First-principles data

wurtzite-kesterite Ag₂ZnSiS₄, germanium at the silicon position (GeSi), 1 in every 4 substituted
functional: DD-RSH-CAM
calculated widest gap near the Fermi level: 3.321 eV
calculated gap between filled and empty levels: 3.321 eV
experiment: undoped Ag2ZnSiS4 (monoclinic, Pc): band gap = 3.28 eV (direct)

RaFAt (No. 129)
functional: TASK
calculated widest gap near the Fermi level: 5.630 eV
calculated gap between filled and empty levels: 5.630 eV

GeSi₇ (No. 12)
functional: DFT (LDA)
remark: doubtful
calculated widest gap near the Fermi level: 0.319 eV
calculated gap between filled and empty levels: 0.319 eV

Sb₆STe₈, neutral sulfur antisite on the antimony site (SSb) (site 3 of 3) in a sheet, periodic cell with 30 atoms
functional: DFT-PBEsol
calculated widest gap near the Fermi level: 0.631 eV
calculated gap between filled and empty levels: 0.000 eV

barium manganese tin oxide (Ba₃MnSn₂O₉) (No. 164)
functional: r2SCAN+rVV10
calculated widest gap near the Fermi level: 1.189 eV
calculated gap between filled and empty levels: 1.189 eV

gallium aluminum antimonide (GaAl₃Sb₄) (No. 121), neutral antimony vacancy (VSb), periodic cell with 32 atoms
functional: DFT-HSE06
calculated widest gap near the Fermi level: 0.273 eV
calculated gap between filled and empty levels: 0.000 eV

RbVOBr₄ (No. 5)
functional: DFT (LDA)
calculated widest gap near the Fermi level: 1.167 eV
calculated gap between filled and empty levels: 0.698 eV

HgB2C8N8 (P-3m1)
functional: HSE06+D3(BJ)
calculated widest gap near the Fermi level: 6.405 eV
calculated gap between filled and empty levels: 6.405 eV

francium potassium iron fluoride (Fr₂KFeF₆) (No. 225)
functional: DFT-PBEsol
calculated widest gap near the Fermi level: 1.513 eV
calculated gap between filled and empty levels: 1.513 eV

Sr₂GeS₄ (No. 11), lutetium at the strontium position (LuSr) (site 2 of 2), 1 in every 8 substituted
functional: DFT-PBEsol
calculated widest gap near the Fermi level: 1.069 eV
calculated gap between filled and empty levels: 0.104 eV

In₂B₅N₇ (No. 8), silicon at the boron position (SiB) (site 4 of 5), 1 in every 15 substituted
functional: DFT-HSE06
calculated widest gap near the Fermi level: 0.396 eV
calculated gap between filled and empty levels: 0.396 eV
largest spin moment on one atom: 0.295 μB

RbFeO₆I (No. 149), neutral interstitial argon (Arᵢ), periodic cell with 27 atoms
functional: DFT-HSE06
calculated widest gap near the Fermi level: 3.170 eV
calculated gap between filled and empty levels: 3.170 eV
net spin moment of the cell: 6 μB
largest spin moment on one atom: 1.867 μB

lead tin sulfide (PbSnS₂) (No. 2), neutral lead vacancy (VPb), periodic cell with 32 atoms
functional: sX-LDA
remark: doubtful: the cells may differ in a second way, such as a distortion that only some of them made, so their differences needn't come from the stated change
calculated widest gap near the Fermi level: 0.390 eV
calculated gap between filled and empty levels: 0.390 eV
experiment: undoped PbSnS2 (Pnma): optical gap = 1.05 eV

AgZn2AlO4 (I-42m), Cl substituting for O, 1 in 20
functional: DFT-HSE06
calculated widest gap near the Fermi level: 1.753 eV
calculated gap between filled and empty levels: 0.000 eV

NaCl-type cadmium(II) sulfide, scandium at the cadmium position (ScCd), 1 in every 16 substituted
functional: DFT-r2SCAN
calculated widest gap near the Fermi level: 0.769 eV
calculated gap between filled and empty levels: 0.000 eV
experiment: undoped CdS (phase not stated): band gap = 2.4 eV (bulk macrocrystals)

Cs3H2F (I4/mmm), Cl substituting for F, 1 in 5
functional: SCAN0
calculated widest gap near the Fermi level: 4.538 eV
calculated gap between filled and empty levels: 4.538 eV

CaZnAsH (No. 166), neutral interstitial calcium (Caᵢ), periodic cell with 56 atoms
functional: DFT-PBEsol
calculated widest gap near the Fermi level: 0.753 eV
calculated gap between filled and empty levels: 0.000 eV

cesium uranium sulfide (Cs₂US₄) (No. 139), vanadium at the uranium position, 1 in every 5 substituted
functional: DFT-PBEsol
calculated widest gap near the Fermi level: 0.264 eV
calculated gap between filled and empty levels: 0.108 eV

potassium nickel bromide (K₂NiBr₅) (No. 107)
functional: DFT-HSE06
calculated widest gap near the Fermi level: 0.961 eV
calculated gap between filled and empty levels: 0.961 eV
largest spin moment on one atom: 1.099 μB

cadmium zinc sulfide (Cd₃ZnS₄) (No. 156), manganese at the zinc position (MnZn) (site 1 of 2), 1 in every 6 substituted
functional: CAM-B3LYP
calculated widest gap near the Fermi level: 4.909 eV
calculated gap between filled and empty levels: 4.909 eV
net spin moment of the cell: 5 μB
largest spin moment on one atom: 4.486 μB

strontium ruthenium oxide (SrRu₂O₆) (No. 162), platinum at the ruthenium position (PtRu), 1 in every 6 substituted
functional: revM11
calculated widest gap near the Fermi level: 5.283 eV
calculated gap between filled and empty levels: 5.283 eV
experiment: undoped SrRu2O6 (P-31m): band gap = 0.4 eV (single crystal, 10 K, Ru L3 RIXS)

magnesium ferrite (No. 10), ruthenium at the iron position (RuFe), 1 in every 8 substituted
functional: DFT-HSE06
calculated widest gap near the Fermi level: 2.030 eV
calculated gap between filled and empty levels: 2.030 eV
net spin moment of the cell: 2 μB
largest spin moment on one atom: 4.014 μB

strontium orthostannate (No. 55), indium at the tin position (InSn), 1 in every 4 substituted
functional: r2SCAN+D3(BJ)
calculated widest gap near the Fermi level: 2.916 eV
calculated gap between filled and empty levels: 0.000 eV
experiment: undoped Sr2SnO4 (Cmce): optical gap = 4.6 eV (roughly, at an unstated temperature, by optical absorption)

Hf3S2Se2Te2 (C2)
functional: HSE06+D3(BJ)
calculated widest gap near the Fermi level: 0.850 eV
calculated gap between filled and empty levels: 0.850 eV